Task: estimate the r2SCAN result for Ti₂NiB₂ (P4/mbm).
Answer: cell volume per atom 10.3 Å^3/atom

Q: What does r2SCAN+rVV10 give for MnNb2Te6 (C2/m)?
A: The cell volume per atom is 26.7 Å^3/atom.

Task: estimate the r2SCAN+rVV10 result for Y5Tl2Bi2 (Cmce).
Answer: cell volume per atom 29.2 Å^3/atom

Q: What does r2SCAN give for AgZn₂InO₄ (I-42m)?
A: The cell volume per atom is 13.8 Å^3/atom.

Q: What does r2SCAN give for NaLaMgWO6 (C2/m)?
A: The cell volume per atom is 12.0 Å^3/atom.
Experimentally, NaLaMgWO6 (C2/m) has a volume of 12.05 Å³/atom (diffraction).

Q: What does r2SCAN give for Pm₂InTe (Cmcm)?
A: The cell volume per atom is 30.8 Å^3/atom.

Q: What does PBEsol give for Hf₃Al₄C₆ (R-3m)?
A: The cell volume per atom is 11.8 Å^3/atom.

Task: estimate the r2SCAN+rVV10 result for Tm₂AlTe (Cmcm).
Answer: cell volume per atom 25.7 Å^3/atom

Task: estimate the r2SCAN result for Ba2Zn(PO4)2 (P21/c).
Answer: cell volume per atom 14.7 Å^3/atom

Task: estimate the HSE06+D3 result for Hg₂GeSe₄ (I-4).
Answer: cell volume per atom 25.4 Å^3/atom
When it is measured, the volume is 25.93 Å³/atom (diffraction).

Q: What does r2SCAN give for LaPd2In2 (P21/m)?
A: The cell volume per atom is 21.6 Å^3/atom.

Task: estimate the r2SCAN result for ordered Zr₀.₇₅Ti₀.₂₅Ta₂N₄ (Amm2) (spin-unpolarized).
Answer: cell volume per atom 11.0 Å^3/atom